Calculated properties

compound & space group & system & lab value & functional & result \\
\hline
C15 TaV2 & Fd-3m & - & a = 7.16 Å (MgCu2 type, neutron diffraction) & PBEsol & lattice parameter a 7.051 angstrom; ρ 10.72 g/cc; nearest-neighbor distance averaged over all atoms 2.636 angstrom; shortest Ta–X distance (X in the first shell) 2.923 angstrom; maximum first-shell Ta–neighbour separation r_max 3.053 angstrom \\
NaNCO & #160 & - & a = 3.576, c = 15.1 Å, density = 1.937 g/cm³ (F5_1 type) & PBEsol & lattice parameter a 3.620 angstrom; cell parameter along the c axis 15.09 angstrom; ρ 1.891 g/cc; nearest-neighbor distance averaged over all atoms 1.511 angstrom \\
GaAlP₂ & #115 & under biaxial strain of +2% in the (001) plane, other dimensions fixed & - & PBEsol & hole eff. mass (directional harmonic avg.) 0.280 m0; E(ε) − E(0) 8.755 meV per atom \\
AlB2-type MgB₂ & #191 & [112̄0] axis strained by -1.5%, remaining dimensions unchanged & unstrained MgB2 (P6/mmm): electron–phonon coupling constant = 0.89 (polycrystal, 87.7% dense, by McMillan's formula, McMillan formula with Tc = 39 K) & PBEsol & dimensionless electron–phonon coupling λel-ph 0.583; electron MFP at 300 K 20.04 nm \\